{"formula": "Cu2HgSiTe4", "sg": "I-42m, no. 121", "case": "at a pressure of 4 GPa", "xc": "PBEsol", "volume [Å³ per atom]": 26}
{"formula": "HgZn3S3Te", "sg": "Cm", "case": "+1.5% uniaxial strain along [001]", "xc": "Stillinger-Weber (force field)", "volume [Å³ per atom]": 23}
{"formula": "O2SeTe", "sg": "P4/mmm, no. 123", "xc": "PBEsol+U", "volume [Å³ per atom]": 21}
{"formula": "NbO4V", "sg": "Cmmm, no. 65", "case": "+0.8% (001) biaxial strain", "xc": "PBEsol", "longest distance from Nb to its first shell of neighbours [Å]": 2.007, "strain normal to the (001) plane [%]": -0.724}
{"formula": "AgClInP", "sg": "P3m1, no. 156", "case": "+1.5% (10-10) biaxial strain", "xc": "HSE06@PBE", "computed band gap [eV]": 1.4}
{"formula": "Al5P4As", "sg": "Imm2", "case": "-3% uniaxial strain along [100]", "xc": "HSE06@PBE", "computed smallest direct gap [eV]": 1.903}
{"formula": "AlGa3P4", "sg": "Amm2, no. 38", "case": "-0.75% (001) biaxial strain", "xc": "PBEsol", "static permittivity": 12}
{"formula": "In2N7Sc5", "sg": "I4/mmm, no. 139", "case": "-2.25% (001) biaxial strain", "xc": "PET-OMat-S (machine-learned potential)", "energy relative to the unstrained cell [meV/atom]": 15.06, "mean in-plane stress, positive in tension [GPa]": -9.504}
{"formula": "Rb6BiAs", "sg": "P4/mmm", "case": "at 1.5 GPa", "xc": "PET-OMat-S (machine-learned potential)", "volume [Å³ per atom]": 39}
{"formula": "Al5CuNbTi", "sg": "P4/mmm, no. 123", "case": "-2% (001) biaxial strain", "xc": "PBEsol", "volume [Å³ per atom]": 15}
{"formula": "antifluorite Na2Se", "case": "ε_[001] = -1%, uniaxial", "xc": "PBE", "density [g/cm³]": 2.610, "mean distance to the nearest neighbour [Å]": 2.956, "shortest distance from Se to its first shell of neighbours [Å]": 2.956, "longest distance from Se to its first shell of neighbours [Å]": 2.956, "mean transverse strain [%]": 0.247, "measured": "unstrained Na2Se (Fm-3m): density = 2.62 g/cm³ (298 K)"}
{"formula": "CoGa3", "sg": "P42/mnm, no. 136", "xc": "PBEsol", "volume [Å³ per atom]": 15, "measured": "volume = 15.33 Å³/atom (diffraction)"}